{"compound": "rhombohedral Co3Au3Sn2", "space_group": "R-3m", "method": "r²SCAN", "magnetization M [Bohr magnetons per atom]": 0.59}
{"compound": "rhombohedral Na2V3Cl8", "space_group": "R-3m", "method": "LDA", "remark": "not the ground state", "magnetization M [Bohr magnetons per atom]": 0.69}
{"compound": "tetragonal LaMnSi", "space_group": "P4/nmm", "system": "alternating spin-up and spin-down (110) planes", "method": "LDA", "magnetization M [Bohr magnetons per atom]": 0.00, "experiment": "LaMnSi (PbFCl type, P4/nmm): saturation moment per atom 0.08 μB"}
{"compound": "half-Heusler IrMnSb", "space_group": "F-43m", "method": "PBEsol+SOC", "magnetization M [Bohr magnetons per atom]": 1.02, "experiment": "saturation moment per atom 1.27 μB (C1_b half-Heusler)"}
{"compound": "orthorhombic ScNiO3", "space_group": "Pnma", "method": "r²SCAN", "magnetization M [Bohr magnetons per atom]": 0.60}
{"compound": "orthorhombic Rb4Cu3CoF12", "space_group": "Amm2", "method": "PBE+U", "magnetization M [Bohr magnetons per atom]": 0.10}
{"compound": "rutile vanadium dioxide", "system": "(110) plane strained biaxially by +2.4%", "method": "GGA-PBEsol", "magnetization M [Bohr magnetons per atom]": 0.33}
{"compound": "double perovskite Ba2NiMoO6", "system": "at p = 4 GPa", "method": "HSE", "magnetization M [Bohr magnetons per atom]": 0.20}
{"compound": "cubic Mo3Ni", "space_group": "Pm-3m", "system": "with the lattice vectors of Fe3Ni", "method": "GGA-PBE", "magnetization M [Bohr magnetons per atom]": 0.00}
{"compound": "monoclinic FeNiO2", "space_group": "C2/m", "system": "+1% [010] uniaxial strain", "method": "SCAN", "magnetization M [Bohr magnetons per atom]": 0.00}
{"compound": "Fe3Co2Ni7", "space_group": "Pmmm", "system": "-2% biaxial strain in the (001) plane", "method": "GGA-PBE", "magnetization M [Bohr magnetons per atom]": 1.30}
{"compound": "hexagonal Ru5Co", "space_group": "P-6m2", "method": "GGA-PBEsol", "remark": "doubtful", "magnetization M [Bohr magnetons per atom]": 0.19}
{"compound": "cubic perovskite rubidium manganese trifluoride", "method": "r2SCAN0", "magnetization M [Bohr magnetons per atom]": 0.00}
{"compound": "L10 FeNi", "space_group": "P4/mmm", "system": "+2% biaxial strain in the (001) plane, other dimensions held", "method": "PW91", "magnetization M [Bohr magnetons per atom]": 1.63, "experiment": "unstrained Fe0.5Ni0.5 (alloy, Fm-3m): saturation moment per atom 1.56 μB (single crystal, 300 K, disordered, volume magnetization)"}
{"compound": "VSSe", "system": "atomically thin sheet", "method": "GGA-PBEsol", "magnetization M [Bohr magnetons per atom]": 0.29}
{"compound": "rhombohedral Fe3GaO6", "space_group": "R3", "system": "(0001) plane strained biaxially by +0.5%", "method": "mBJ", "magnetization M [Bohr magnetons per atom]": 0.50}
{"compound": "cubic AuCu2Co", "space_group": "F-43m", "method": "GGA-PBE", "magnetization M [Bohr magnetons per atom]": 0.44}
{"compound": "CrVO4-type PVO4", "space_group": "Cmcm", "method": "PBE+U", "magnetization M [Bohr magnetons per atom]": 0.00}
{"compound": "tetragonal Sm2NbVO8", "space_group": "I-4", "method": "GGA-PBEsol", "magnetization M [Bohr magnetons per atom]": 0.83}
{"compound": "Heusler Co2MnSb", "space_group": "Fm-3m", "method": "WC", "magnetization M [Bohr magnetons per atom]": 1.49}
{"compound": "hexagonal Co2Br3I", "space_group": "P-6m2", "method": "GGA-PBE", "magnetization M [Bohr magnetons per atom]": 0.47}
{"compound": "hexagonal BiVTe4", "space_group": "P-6m2", "method": "GGA-PBE", "magnetization M [Bohr magnetons per atom]": 0.15}
{"compound": "trigonal TiCrC", "space_group": "P3m1", "method": "GGA-PBE", "magnetization M [Bohr magnetons per atom]": 0.15}
{"compound": "Sr2ZrRuO6", "space_group": "I4/m", "method": "GGA-PBEsol", "magnetization M [Bohr magnetons per atom]": 0.20}
{"compound": "orthorhombic CoNiSi", "space_group": "Amm2", "system": "with the lattice vectors of PtNiSi", "method": "GGA-PBEsol", "magnetization M [Bohr magnetons per atom]": 0.28}
{"compound": "monoclinic Ba2BiVO6", "space_group": "Pm", "method": "r²SCAN", "magnetization M [Bohr magnetons per atom]": 0.06}
{"compound": "orthorhombic CoAuAg2", "space_group": "Pmm2", "system": "alternating spin-up and spin-down (010) planes", "method": "LDA", "magnetization M [Bohr magnetons per atom]": 0.00}
{"compound": "Fe3ZnN", "space_group": "Pm-3m", "method": "GGA-PBEsol", "magnetization M [Bohr magnetons per atom]": 0.90, "experiment": "saturation moment per atom 0.9576 μB (5 K, magnetometry)"}
{"compound": "NbAlCoNi", "space_group": "Pmmm", "system": "on the lattice of NbRuCoNi", "method": "GGA-PBEsol", "magnetization M [Bohr magnetons per atom]": 0.00}
{"compound": "elpasolite Rb2KVF6", "system": "-2.4% [111] uniaxial strain", "method": "GGA-PBE", "magnetization M [Bohr magnetons per atom]": 0.20}
{"compound": "Mn2CoPtNi12", "space_group": "I4/mmm", "method": "GGA-PBEsol", "magnetization M [Bohr magnetons per atom]": 0.96}
{"compound": "monoclinic Fe3Ag3Se4", "space_group": "Cm", "method": "GGA-PBEsol", "magnetization M [Bohr magnetons per atom]": 0.99}